When Pb$_{2}$CaSb$_{2}$ (P$\bar{3}$m1) is calculated with GGA-PBEsol, the V/N is 33.0 A^3/atom.
When Al$_{2}$Mo$_{3}$Ti$_{3}$C$_{4}$ (P$\bar{3}$m1) is calculated with PET-MAD-S 1.6 (machine-learned potential), the heat of formation is -0.57 eV per atom.
We ran GGA-PBEsol on VTiBa$_{2}$S$_{6}$ (P$\bar{3}$m1) (+2.25% biaxial strain in the (0001) plane) and found that its relative change in the (0001) interplanar spacing is -0.730 %.
We ran MACE-MPA-0 (machine-learned potential) on cadmium zirconate (CdZrO$_{3}$) (R3c) (-1.5% uniaxial strain along [1-100]) and found that its total energy per atom referenced to zero strain is 1.637 meV per atom and its longitudinal stress in uniaxial tension (+) or compression (−) is -2.578 GPa.
When PbSc$_{3}$C (Pm$\bar{3}$m) (+0.75% biaxial strain in the (001) plane) is calculated with PET-MAD-S 1.6 (machine-learned potential), the V/N is 19.0 A^3/atom.
When ordered Rb$_{0.5}$Li$_{0.5}$TaO$_{3}$ (Pmm2) (+2% uniaxial strain along [100]) is calculated with GGA-PBEsol, the average electron effective mass is 0.48 mₑ.
When ordered In$_{0.25}$Ga$_{0.75}$P$_{0.75}$Sb$_{0.25}$ (Pmm2) (+1.2% uniaxial strain along [100]) is calculated with GGA-PBE, the unit cell dimension a is 4.110 Å, the b lattice parameter is 8.247 Å, the lattice constant c is 5.738 Å, the theoretical density is 4.599 g cm⁻³, the average nearest-neighbour interatomic distance is 2.455 Å and the minimum first-shell distance around P is 2.392 Å.
When V10NiSnSb4 (I422) is calculated with GGA-PBE, the heat of formation is -0.06 eV per atom.
We ran PBE+D3(BJ) on HfSeTe (P2/m) and found that its calculated band gap is 0.00 eV.
When Zr6AlSiC4 (P-6m2) is calculated with GGA-PBE, the density of states N(E) averaged over approximately E$_{F}$ ± 0.4 eV is 0.296 states/eV per atom.
We ran GGA-PBE on WHfCSi (R3m) (+2% uniaxial strain along [1-100]) and found that its density of states N(E) averaged over approximately E$_{F}$ ± 0.2 eV is 0.333 states/eV per atom and its average band velocity magnitude at E$_{F}$ is 3.834 10⁵ m/s.
In experiments on unstrained In2S3 (β, I41/amd), the smallest direct gap is 2.0 eV (300 K, optical). We ran HSE06@PBE on indium sulfide (In$_{2}$S$_{3}$) (P6$_{1}$) (on the lattice of In2Se3) and found that its calculated lowest direct band-gap energy E$_{dir}$ is 2.630 eV.
When Nb3VO8 (Cmmm) (-2% uniaxial strain along [010]) is calculated with r²SCAN (remark: not the ground state), the V/N is 11.3 A^3/atom.
We ran r²SCAN+rVV10 on FeMnTe$_{2}$ (P$\bar{3}$m1) (+0.5% biaxial strain in the (0001) plane) and found that its density of states N(E) averaged over approximately E$_{F}$ ± 0.2 eV is 0.326 states/eV per atom, its spin polarization near the Fermi level is 71.83 % and its maximum spin magnetic moment on a single atom is 3.881 μB.
When a 2D form of ordered Hf$_{0.5}$Ti$_{0.5}$SSe (+0.8% uniaxial strain along a shortest lattice vector) is calculated with PBEsol+SOC (remark: doubtful), the vacuum work function is 5.45 eV.
Measurements on HfO2 (P21/c) find a shear modulus of 109.2 GPa (powder, sonic resonance at room temperature). Measurements on HfO2 (phase not stated) find a Young's modulus of 220 GPa and a Poisson's ratio of 0.2. We ran GGA-PBEsol on cubic HfO2 (Fm-3m) and found that its G$_{H}$ is 120.7 GPa, its VRH Young's modulus is 315.4 GPa, its C12 is 110.4 GPa, its C44 is 72.49 GPa and its Poisson's ratio (Hill) is 0.307.